According to HSEsol, Rb2Te5 (space group C2/m) (remark: without LO-TO splitting) has a highest phonon wavenumber at q = 0 (without LO–TO splitting) of 176 cm^-1.

Experiment gives TbCrO4 (I41/amd) a volume of 13.48 Å³/atom (diffraction). According to r2SCAN meta-GGA, TbCrO4 (space group I41/amd) has an atomic volume of 13.3 Å³ per atom.

According to Boltzmann equation in r2SCAN, Ra2Sn (space group Pnma) has a r2SCAN BTE coherent share of κ_lat at 300 K of 11.41 %, a κph anisotropy (most conductive over least conductive direction) at T = 300 K in r2SCAN of 1.15, a smallest principal value of the lattice thermal conductivity tensor at 300 K calculated with the r²SCAN functional of 0.56 W/(m K), a r2SCAN average phonon linewidth-to-frequency ratio at 300 K of 2.9 % and an isotropic average of the lattice thermal conductivity tensor at 300 K (Boltzmann transport, r2SCAN meta-GGA) of 0.61 W/(m K).

According to r2SCAN meta-GGA, Al2Co2Ge (space group P-3m1) has a calculated band gap Eg of 0.00 eV.